Computed values

Compound	Symmetry	System	Method	Result	observed
Mg₄SeSnTe₄	Cm	-	r2SCAN	hole conductivity effective mass (directional harmonic mean) 1.152 mₑ	-
CdO₅RhSr₂	Immm	-	r2SCAN	DOS near EF (about ±0.2 eV) 0.284 states/eV per atom	-
Ag₂Ca₃Ga	P4/mmm	-	r2SCAN	bulk modulus B 41 GPa	-
ScSiGeTaO8	I-4m2	+2.4% biaxial strain in the (001) plane	B3LYP	calculated bandgap 5.59 eV	-
As₂Ca₂Sr	P3̄m1	-	SevenNet-0 (machine-learned potential)	bulk modulus B 33 GPa	-
Sc2NO	R-3m	-	BEEF-vdW	DOS near EF (about ±0.2 eV) 0.279 states/eV per atom; average band velocity magnitude at EF 6.463 10⁵ m/s	-
Mg2SnSe4	I-42m	-	PBEsol	hole conductivity effective mass (directional harmonic mean) 0.526 mₑ; Voigt–Reuss–Hill shear modulus 10.83 GPa; E_Hill 28.31 GPa; C11 32.59 GPa; C12 15.09 GPa	-
TaRhAu	I4mm	-	PBEsol	V/N 16.0 A^3/atom	-
As₂B₇P₆Sb	P3m1	-	HSE06	calculated bandgap 0.00 eV	-
Ge₃HfSiW	C2	-	r2SCAN	V/N 16.0 A^3/atom	-
C₁₀H₁₀Cl₂HgN₆O₂	P1̄	pressure: 4.5 GPa	rVV10	V/N 9.4 A^3/atom	C10H10Cl2HgN6O2 (P-1) at ambient pressure: volume = 11.54 Å³/atom (298 K, diffraction)
Cd₆S₂Se₃Te	Pm	[001] axis strained by +1.6%, remaining dimensions unchanged	r2SCAN	calculated bandgap 0.74 eV	-